r2SCAN+rVV10 run on Be3Bi2Cl12 (203) surface (Amm2) finished: specific surface energy = 0.1 J m⁻²
DD-r2SCANH run on TiO2 (I-42d) finished: calculated electronic band gap = 6.2 eV [lab value: TiO2 (phase not stated): band gap 3.2 eV]
DFT-r2SCAN run on YFeGeSi (Cmcm), (170) surface finished: specific surface energy = 1.1 J m⁻²
DFT-r2SCAN run on WC-type molybdenum mononitride (P-6m2) finished: V/N = 10 Å³ per atom [lab value: MoN (P63mc): volume 10.01 Å³/atom (diffraction)]
DFT-HSE06 run on B4F8O5Sb2 (P1) finished: calculated electronic band gap = 6.5 eV
r2SCAN+U+rVV10 run on BiNi2O6Ti (P212121) finished: net magnetization = 0.3 μB/atom
r2SCAN+rVV10 run on ClSV (Cc) finished: density = 3.29 g/cm³, E_hull (compound itself excluded from the hull) = 1 meV atom⁻¹, cohesive energy of the solid = 4.56 eV/atom
DFT-PBEsol run on As3FePdSe (P21) finished: density = 7.78 g/cm³, E_hull (compound itself excluded from the hull) = 63 meV atom⁻¹, density of states at the Fermi level = 0.50 per eV per atom
r2SCAN+rVV10 run on CrIn2Te6 (P21/c) finished: calculated electronic band gap = 0.2 eV
the learned potential PET-MAD, at its own relaxed structure and not DFT's run on Ti3Ga5Si10 (Cmmm) finished: volume V after geometry optimisation with a machine-learned force field = 17.31 Å³ per atom, MLIP formation energy (MLIP-relaxed structures) = -0.138 eV/atom, MLIP energy above competing phases (MLIP-relaxed structures) = 137 meV atom⁻¹
DD-RSH-CAM with spin-orbit coupling run on Mg3MoN4 (C2) finished: offset of the lowest direct gap above the band gap calculated with DD-RSH-CAM = 0.23 eV
r2SCAN+U+rVV10 run on Cl6Cs2MoNa double perovskite finished: incompressibility = 27 GPa
DFT-r2SCAN run on PdAl2O4 (palladium aluminate) (C2/m) finished: calculated electronic band gap = 0.6 eV
DFT-r2SCAN run on IrMn2 (001) surface (I41/amd) finished: work function = 4.5 eV
DFT-r2SCAN run on Cu3GeO5 (P2/m) finished: V/N = 10 Å³ per atom
DFT-r2SCAN run on LiScNb2Fe4P4 (Pmma) finished: enthalpy of formation = -0.7 eV/atom
DFT-r2SCAN run on Hf4PtSi5 (P21/m) finished: net magnetization = 0.0 μB/atom
r2SCAN+rVV10 run on Al2AuS5Ti (Pm) finished: V/N = 19 Å³ per atom
DFT-r2SCAN run on Br3CCs4N (R3m) finished: V/N = 36 Å³ per atom
r2SCAN+U run on K4Fe3GaO8 (P-4) finished: enthalpy of formation = -1.9 eV/atom
r2SCAN+U run on trirutile O6V2W finished: density = 6.61 g/cm³, E_hull (compound itself excluded from the hull) = -35 meV atom⁻¹ [lab value: density 6.64 g/cm³ (trirutile, powder, X-ray density)]
DFT-HSE06 run on B2F3O3Sb (P1) finished: calculated minimum vertical gap between the valence and conduction bands = 6.75 eV
r2SCAN+rVV10 run on Ba2CuSb (Fm-3m) finished: enthalpy of formation = -0.7 eV/atom
DFT-HSE06 run on Ba2Sm2MnFe3O11 (P1) (remark: 4f levels left out) finished: calculated electronic band gap = 0.8 eV
DFT-r2SCAN run on SrLa2CuO5 (P4/mmm) finished: maximum local magnetic moment = 0.51 Bohr magnetons, net magnetization = 0.00 T, energy by which FM order is favored over the best competing order = -91 meV per magnetic atom
DFT-r2SCAN run on AlGa2Mn2Si (Pmm2) finished: modulus of rigidity (G) = 73 GPa, elastic modulus = 166 GPa
r2SCAN+rVV10 run on Ag2BeSe4Sn (I-4) finished: enthalpy of formation = -0.4 eV/atom
DFT-r2SCAN run on Co3Fe2Sb (P-3m1) finished: incompressibility = 168 GPa
r2SCAN+U run on AlFeO3 (R3c) finished: density = 4.68 g/cm³, E_hull (compound itself excluded from the hull) = 28 meV atom⁻¹
DFT-r2SCAN run on Cu5InO4 (P2/c) finished: calculated electronic band gap = 0.1 eV
DFT-HSE06 run on AlCuSSe (Pna21) finished: enthalpy of formation = -0.9 eV/atom
r2SCAN+rVV10 run on PdSb3V3 (P-1) finished: V/N = 19 Å³ per atom